Computed values

NaSnVO5 (C2/c) by r2SCAN shifted to the HSE06 gap => direct absorption onset at α = 1 μm⁻¹ 4.42 eV, calculated E_onset − Eg 0.60 eV, direct absorption onset at α = 10 μm⁻¹ 4.80 eV, direct absorption coefficient at 589 nm 0.00 per μm, ideal solar cell efficiency η (thickness L = 0.5 μm, direct absorption) 0.0 %
CsBiIn2Br6 (R3) by r2SCAN+rVV10 => electron density-of-states effective mass 3.6 mₑ, Nc at 300 K 1.7e+20 cm⁻³, E_CB2 − E_CB1 0.04 eV, effective mass of a hole (m*h) 0.76 mₑ, density of states effective mass of holes 0.75 mₑ, VB effective density of states at 300 K 1.6e+19 cm⁻³
baddeleyite-type O₂Ti (P2₁/c, No. 14) by r2SCAN => inverse volume compressibility 177 GPa [experimental value: bulk modulus = 290 GPa (powder, high-pressure X-ray diffraction)]
rhombohedral F₆PbSi (R3̄m, No. 166) by r2SCAN => shortest Si–F bond length 1.69 Å, shortest Pb–F bond length 2.71 Å